Calculated properties

Within PET-OMAD-S (machine-learned potential), SnSi2Ge3 [#119] is found to have a volume of 23.4 Å³ per atom.
Ba2SrCaZr4O12 [#139] was studied in DFT-PBEsol, where its volume equals 14.3 Å³ per atom.
TiV2C3 [#71] was studied in GFN1-xTB (tight binding), where its volume equals 8.9 Å³ per atom.
Ca3Zn6As3BiP2 [#157] was studied in PET-OMat-S (machine-learned potential), where its volume equals 21.8 Å³ per atom.
FeNi3 [Fm-3m] was studied in DFT-PBEsol, where its volume equals 10.7 Å³ per atom. Experiment gives FeNi3 (Pm-3m) a volume of 11.14 Å³/atom (diffraction).
AlAs was studied in PET-MAD-S 1.6 (machine-learned potential), where its volume equals 22.9 Å³ per atom. Experimentally, it has a volume of 22.67 Å³/atom (diffraction).
Within PET-MAD-S 1.6 (machine-learned potential), Ge3Si2C [#44] is found to have a volume of 17.6 Å³ per atom.
GaInAlN3 [#12] was studied in DFT-PBEsol, where its volume equals 10.1 Å³ per atom.
L12 CuNi3 was studied in DFT-PBE, where its volume equals 11.1 Å³ per atom.
AlIn3PAs3 [#6] was studied in DFT-PBEsol, where its volume equals 26.0 Å³ per atom.
Within PET-OMat-S (machine-learned potential), Cs3LaLu2S6 [#12] is found to have a volume of 29.8 Å³ per atom.
SiGe7 [#215] was studied in DFT-PBEsol, where its volume equals 22.4 Å³ per atom.
Within PBE+D3(BJ), BiSb3Te6 [#6] is found to have a volume of 31.9 Å³ per atom.
Within r2SCAN+rVV10, PdNiGaAs [Pmn21] is found to have a volume of 14.7 Å³ per atom.
Within DFT-PBE, Nb4CN4 [#87] is found to have a volume of 11.6 Å³ per atom.
Sc2YN3 [#164] was studied in DFT-PBE, where its volume equals 12.6 Å³ per atom.
Within DFT-PBEsol, CaCd2P2 [#164] is found to have a volume of 21.7 Å³ per atom. In experiments on it, the volume is 22.28 Å³/atom (diffraction).
TaRuN [#129] was studied in PET-MAD-S 1.6 (machine-learned potential), where its volume equals 11.9 Å³ per atom.
Within MACE-MPA-0 (machine-learned potential), VPtNi [#44] is found to have a volume of 13.2 Å³ per atom.
Within vdW-DF2, Ba2CaWO6 [#87] is found to have a volume of 16.0 Å³ per atom. In experiments on it, the volume is 14.76 Å³/atom (diffraction).
In3GaSc2N6 [Cm] was studied in DFT-PBEsol, where its volume equals 14.3 Å³ per atom.
Within SevenNet-0+D3(BJ) (machine-learned potential), Suzuki phase Na6CdCl8 is found to have a volume of 23.0 Å³ per atom.
In2GaAsP2 [#9] was studied in PET-MAD-S 1.6 (machine-learned potential), where its volume equals 24.6 Å³ per atom.
Within MS2, SnPbF4 [#123] is found to have a volume of 16.4 Å³ per atom.